First-principles data

metatelluric acid (space group P21/c, #14) was studied in r2SCAN+rVV10, where its electron effective mass at 13° from the c axis equals 0.54 m_e, its effective electron mass in the b direction equals 0.59 m_e and its electron eff. mass (13° off the (100) normal) equals 0.64 m_e.

Mg3PdCu (space group Cmcm, #63) was studied in r2SCAN, where its volume equals 16.8 Å3/atom.

Within r2SCAN+rVV10, Re2Sb4O13 (space group P-1, #2) is found to have a volume of 15.6 Å3/atom. Experimentally, it has a volume of 15.76 Å³/atom (295 K, diffraction).

PtSbSe (space group P213, #198) was studied in r2SCAN, where its abs. cross section per particle volume (small sphere in water, 400–700 nm) equals 11 μm²/μm³ and its abs. cross section per particle volume (small sphere in water, 700–1350 nm) equals 9.2 μm²/μm³.

CsAc(CO3)2 (space group C2/c, #15) was studied in r2SCAN, where its mean atoms-in-molecules (AIM) basin volume for Cs equals 35.3 Å³, its mean atoms-in-molecules (AIM) basin volume for Ac equals 22.2 Å³, its mean atoms-in-molecules (AIM) basin volume for C equals 3.3 Å³ and its mean atoms-in-molecules (AIM) basin volume for O equals 17.1 Å³.

Within r2SCAN+rVV10, Na2AcPaSe4 (space group P2/m, #10) is found to have an Ac 6d electron count per atom (filled states) of 1.9, an Ac 5f electron count per atom (filled states) of 0.4, a barycentre of the filled part of the Ac 5f band referenced to the Fermi energy of -3.55 eV, a Pa 6d electron count per atom (filled states) of 2.3, a Pa 5f electron count per atom (filled states) of 1.9 and a barycentre of the filled part of the Pa 5f band referenced to the Fermi energy of -0.80 eV.

Y4IrAg3 (space group R-3m) was studied in r2SCAN, where its hyperbolic bandwidth equals 0.00 eV and its interband ε_2 averaged over 800–2500 nm equals 27.

La2RuIr3Si4 (space group P-4m2) was studied in r2SCAN, where its distance between the nearest iridium and silicon atoms equals 2.43 Å, its distance between the nearest ruthenium and silicon atoms equals 2.43 Å and its distance between the nearest lanthanum and silicon atoms equals 3.22 Å.

Within r2SCAN+rVV10, As5Te7At (space group Cm, #8) is found to have a Bader partial charge averaged over As sites of 0.17 e, a Bader partial charge averaged over Te sites of -0.10 e and a Bader partial charge averaged over At sites of -0.15 e.

LiSr2MnH6 (space group Fm-3m) was studied in HSE06, where its theoretical smallest direct gap equals 3.38 eV and its theoretical E_g^SOC equals 3.32 eV.

strontium ferrate(IV) (space group C2/m, #12) was studied in r2SCAN+U shifted to the HSE06 gap, where its refractive index at 589 nm for light polarized at 34° to a equals 1.92, its refractive index n for 589 nm light polarised nearly perpendicular to (010) equals 1.95 and its n(589 nm) at 17° from c equals 2.02.

Ag5F (space group Cmmm, #65) was studied in r2SCAN, where its volume equals 16.2 Å3/atom.

Within r2SCAN, YPtGe2 (space group Cmcm, #63) is found to have an interband ε_2 averaged over 800–2500 nm of 36.

Within r2SCAN, PbCl2-type ytterbium dihydride is found to have a bandgap (r2SCAN, SOC not included) of 0.38 eV.

Within r2SCAN+rVV10, KTlGa2Br8 (space group R-3, #148) is found to have a mean energy of the filled gallium 4s states measured from the valence band edge of -6.87 eV, a Ga 4p electron count per atom (filled states) of 1.6, a Br 4p electron count per atom (filled states) of 5.4 and a mean energy of the filled bromine 4p states measured from the valence band edge of -1.20 eV.

Within HSE06, C20H28Ag2N4O10S2 (space group P-1, #2) is found to have a theoretical band gap of 3.66 eV.

Within r2SCAN, SrAs2O6 (space group P-31m) is found to have an electron effective mass of 0.48 m_e.

Within r2SCAN shifted to the HSE06 gap, ZnIn2GeN4 (space group I-42m, #121) is found to have a long-wavelength refractive index of 2.47, a high-frequency dielectric constant of 6.10, a refractive index n (λ = 589 nm) of 2.63, a long-wavelength birefringence of 0.006, a birefringence at 589 nm of 0.081 and a direct-transition absorption onset at α = 1 × 10⁴ cm⁻¹ of 1.56 eV.

Within r2SCAN, ScZr4In (space group Cmmm) (remark: metallic, and in good metals electrons carry most of the heat) is found to have a Pugh ratio (K/G) of 2.62, a longitudinal wave speed c_L of 4.46 km s⁻¹, a transverse wave speed c_T of 2.25 km s⁻¹, an average sound speed v_avg of 2.52 km s⁻¹, a Debye temperature T_D of 264 K and a theoretical minimum κ_L of 0.62 W m-1 K-1.

Ag4SF2 (space group P2/m, #10) was studied in r2SCAN, where its distance between the nearest silver and fluorine atoms equals 2.31 Å and its distance between the nearest silver and sulfur atoms equals 2.49 Å.

Within r2SCAN, PdAg5Au2 (space group Cm, #8) (remark: metallic, and in good metals electrons carry most of the heat) is found to have a Pugh ratio (K/G) of 3.63, a longitudinal wave speed c_L of 3.65 km s⁻¹, a transverse wave speed c_T of 1.64 km s⁻¹, an average sound speed v_avg of 1.85 km s⁻¹, a Debye temperature T_D of 214 K and a theoretical minimum κ_L of 0.58 W m-1 K-1.

Ca2Pt3AgGa4 (space group P-4m2, #115) was studied in r2SCAN, where its distance between the nearest platinum and gallium atoms equals 2.46 Å, its distance between the nearest silver and gallium atoms equals 2.56 Å and its distance between the nearest calcium and platinum atoms equals 3.26 Å.

Tl3Mn2GeCl9 (space group P-3m1, #164) was studied in r2SCAN+SOC, where its anisotropy constant K equals -0.0076 MJ/m³ and its magnetocrystalline anisotropy (MCA) equals -0.0091 meV per magnetic atom.

K3EuP2S8 (space group P21, #4) was studied in r2SCAN+rVV10, where its volume equals 25.2 Å3/atom.